Computed values

## Ga2AlPAs2 (space group P3m1), +0.5% biaxial strain in the (0001) plane
PBE results
calculated minimum vertical band gap: 0.738 eV

## Rb2CuSbCl6 (space group P-3m1)
TASK results
calculated minimum vertical band gap: 2.373 eV

## SnGeS₄ (space group P-3m1), +1.12% shear deformation between [11-20] and [0001]
HSE06@PBE results
calculated minimum vertical band gap: 1.780 eV

## ZnSiN2 (space group P3m1), +2.25% biaxial strain in the (0001) plane, other dimensions held
GW (G₀W₀@PBE) results
calculated minimum vertical band gap: 1.179 eV

## ScAl₃N₄ (space group Pm-3m), +3% strain along [110], no Poisson relaxation
r²SCAN0 results
calculated minimum vertical band gap: 4.266 eV

## wurtzite gallium phosphide
PBE0 results
calculated minimum vertical band gap: 2.780 eV
experiment: GaP (wurtzite, P63mc): band gap = 2.13 eV (nanostructure, 4 K)

## Ge₅SiP₆ (space group Cm), +2.4% strain along [100], no Poisson relaxation
PBE0@PBE results
calculated minimum vertical band gap: 1.577 eV

## Sc₂SeTe₂, freestanding sheet, uniaxially strained in-plane by +3%, normal to a shortest lattice vector, remaining dimensions unchanged
HSE06 results
calculated minimum vertical band gap: 1.950 eV

## Sn₃ZrS₄Se₄ (space group P-3m1)
GLLB-SC results
calculated minimum vertical band gap: 1.785 eV

## HfTi3O8 (space group P2), -1% uniaxial strain along [001]
revPBE results
calculated minimum vertical band gap: 2.820 eV

## Sn₃GeSSe₇, freestanding sheet
r²SCAN results
calculated minimum vertical band gap: 0.836 eV

## MgSnS₂, freestanding sheet, uniaxial Δa/a0 = +4%, with a the shortest lattice vector
LDA results
calculated minimum vertical band gap: 1.677 eV

## C40 CrSi2 (space group P6222), +2% uniaxial strain along [0001]
GW (G₀W₀@PBE) results
calculated minimum vertical band gap: 0.755 eV
experiment: unstrained CrSi2 (P6222): smallest direct gap = 0.67 eV (optical absorption)

## Sr₂ZrTiO₆ (space group Fm-3m), +3% strain along [111], no Poisson relaxation
PBEsol results
calculated minimum vertical band gap: 2.319 eV

## B3 aluminum phosphide, under biaxial strain of +0.8% in the (110) plane
PBE results
calculated minimum vertical band gap: 2.929 eV
experiment: unstrained AlP (zincblende, F-43m): smallest direct gap = 3.63 eV (at zone centre, extrapolated to 0 K)

## HfTiZr₂O₈ (space group I-42m), under uniaxial strain of +1.5% in the [001] direction
PBEsol results
calculated minimum vertical band gap: 3.568 eV